Simulation summary

* Ta2NiAs in P21/m, +1% biaxial strain in the (100) plane: DFT (PBEsol) volume 15 Å³ per atom
* CdO4V2 in #63: HSE06 hybrid DFT (remark: not the ground state; doubtful: it relaxed to a cell whose proportions differ from the given one's by over 8%) volume 11 Å³ per atom; vs experiment: CdO4V2 (Fd-3m): volume 11.74 Å³/atom (diffraction)
* molybdenum diselenide (MoSe2) in #12, at 1 GPa: GFN1-xTB (tight binding) (remark: doubtful: it relaxed to a cell whose proportions differ from the given one's by over 8%) volume 20 Å³ per atom
* Ga2Y3N5 in C2/m: SevenNet-l3i5 (machine-learned potential) volume 13 Å³ per atom